crystal & space group & system & experimental value & functional & remark & result \\
\hline
BaMgSbF & No. 129 & - & - & r²SCAN & - & magnetic moment per atom 0.00 μB/atom \\
AgMnAs₂O₇ & No. 5 & - & - & r²SCAN+U & the magnetic order is undecided & magnetic moment per atom 0.00 μB/atom \\
TlGaTe₂ & No. 140 & - & band gap 1.2 eV (indirect) & HSE & - & calculated E_g 0.92 eV \\
PtVO₄ & No. 109 & - & - & r²SCAN & - & E_f -1.65 eV atom⁻¹ \\
YMoO3 & Pnma & - & - & r²SCAN+U+rVV10 & - & volume 12.3 Å³/atom \\
Pr₄CoSn₈ & No. 25 & - & - & r²SCAN & - & shear elastic modulus 37 GPa; Young's modulus E 92 GPa \\
TaNiPt₂(112) surface & No. 139 & ISPIN = 1 & - & r²SCAN & - & γ_surf 2.26 J/m² \\
Ca₂MnIr₃ & No. 166 & - & - & r²SCAN & - & E_f -0.50 eV atom⁻¹ \\
TaCoSi & No. 62 & - & - & r²SCAN & - & volume 13.0 Å³/atom \\
Li₃Zn₃Ti₆O₁₆ & No. 4 & - & - & r²SCAN+U & - & volume 10.5 Å³/atom \\
L11 PdAg(02-21) surface & - & - & - & r²SCAN & - & γ_surf 1.37 J/m² \\
SbAsSe₃ & No. 62 & - & - & r²SCAN+rVV10 & - & volume 26.4 Å³/atom \\
CsCrN2 & Fd-3m & - & - & r²SCAN & - & max. atomic moment 0.99 μB; magnetization 0.17 T; magnitude of the spin polarization at the Fermi level 81 %; energy of the lowest non-ferromagnetic order relative to the ferromagnetic state 29 meV per magnetic atom \\
TeBr & No. 12 & - & - & rev-vdW-DF2 & - & magnetic moment per atom 0.00 μB/atom \\
PrTiN₂ & No. 59 & - & - & r²SCAN & - & E_f -1.68 eV atom⁻¹ \\
wurtzite AlN & - & - & volume 10.43 Å³/atom (diffraction) & r²SCAN & - & volume 10.4 Å³/atom \\